Within phonons alone in r²SCAN, at 300 K, monoclinic Hf2ZrO (#9) is found to have an electron mean free path λ (300 K) of 7.2 nm.
Within DD-RSH-CAM with spin-orbit coupling, orthorhombic Ca2HfO4 (#55) is found to have a calculated DD-RSH-CAM E_g(min. direct) − E_g(fundamental) of 0.00 eV.
scheelite SrWO4 (I41/a) was studied in r²SCAN+U, where its four-phonon scattering fraction for heat-carrying modes at room temperature from the Boltzmann transport equation with r2SCAN+U equals 6.0 %.
rhombohedral ZnSn(BO3)2 (#148) was studied in r²SCANh, where its calculated electronic band gap equals 4.98 eV.
hexagonal InHf4N3 (#194) was studied in r2SCAN meta-GGA, where its volume equals 14.1 Å³/atom.
Within r²SCAN+rVV10, orthorhombic BiSeCl (bismuth selenochloride) (#62) is found to have a volume of 26.6 Å³/atom.
Within r²SCAN's bands fitted to HSE06's (with spin-orbit coupling), orthorhombic SnGeSe2 (#26) (temperature: 600, bands: hse06, doping: 19) is found to have an E_g used (HSE06+SOC, < 0 for band overlap) of 1.09 eV.
Within HSE06 hybrid DFT, o-YMO is found to have a calculated lowest direct bandgap of 2.89 eV and a calculated band gap with SOC of 2.72 eV. Experiment gives YMnO3 (P63cm) an optical gap of 1.35 eV (powder, absorption edge). Experiment gives YMnO3 (hexagonal, P63cm) an optical gap of 1.28 eV (single crystal, 298 K, absorption edge).
orthorhombic InAl2N3 (#36) was studied in r2SCAN meta-GGA, where its ρ_calc equals 4.92 g/cm^3, its E_hull (compound itself excluded from the hull) equals 8 meV per atom and its cohesive energy E_c equals 5.10 eV atom⁻¹.
Within r²SCAN with the gap of HSE06, with independent particles, trigonal LaTiSbO6 (#149) is found to have a largest principal static electronic refractive index n(0) of 2.00 and an effective single-oscillator energy of 9.0 eV.
Sc2MoO6 (P42/mnm) was studied in derived from AMSET without the carriers' screening of phonons (r²SCAN's bands fitted to HSE06's, with spin-orbit coupling), and from the phonons' Boltzmann equation (r²SCAN), where its n-type zT_max at 900 K with κ_lat extrapolated from 300 K equals 0.074.
tetragonal AgGa2AsTe2 (#119) was studied in r²SCAN+rVV10, where its κ_ph,a (300 K, r2SCAN BTE) equals 3.06 W/m-K, its κ_lat,b (300 K, BTE, r2SCAN) equals 3.06 W/m-K, its c-axis lattice thermal conductivity at room temperature from the Boltzmann transport equation with r2SCAN equals 1.18 W/m-K, its mean free path above which phonons carry half of the heat at room temperature (Boltzmann transport, r²SCAN) equals 18.0 nm, its κ_L (avg., isotopically pure, 300 K, r2SCAN-BTE) equals 2.46 W/m-K and its 4ph scattering rate Γ_4ph normalised by the total rate for heat-carrying modes at room temperature (BTE with r2SCAN force constants) equals 24.0 %.
Within r²SCAN+rVV10, triclinic NbSe4 (#2) is found to have a ρ_calc of 5.48 g/cm^3, an E_hull (compound itself excluded from the hull) of 33 meV per atom and a cohesive energy E_c of 4.13 eV atom⁻¹.
tetragonal Y4Se7 (#111) was studied in r²SCAN+rVV10, where its volume equals 23.8 Å³/atom.
Within Boltzmann equation in r²SCAN, BeSnP2 (I-42d) is found to have an off-diagonal share of the lattice thermal conductivity at room temperature from r2SCAN Boltzmann transport of 0.00 %, a lattice thermal conductivity anisotropy ratio κ_max/κ_min at room temperature (BTE, r2SCAN) of 1.12, a r2SCAN BTE phonon thermal conductivity κ_ph in the direction of poorest heat conduction at room temperature of 33.02 W/m-K, an average frequency-normalised phonon linewidth at room temperature (Boltzmann transport, r2SCAN) of 0.30 %, a BTE-calculated mean phonon thermal conductivity κ_ph at room temperature using the r²SCAN functional of 35.62 W/m-K and a mean phonon thermal conductivity κ_ph at room temperature and 20 nm grain size calculated with the r2SCAN functional of 3.99 W/m-K.
tetragonal Ga4GeSb2Se (#121) was studied in QSGW with the vertex, where its bandgap E_g (QSGW + vertex) equals 0.85 eV and its vertex-corrected QSGW direct band gap equals 0.85 eV.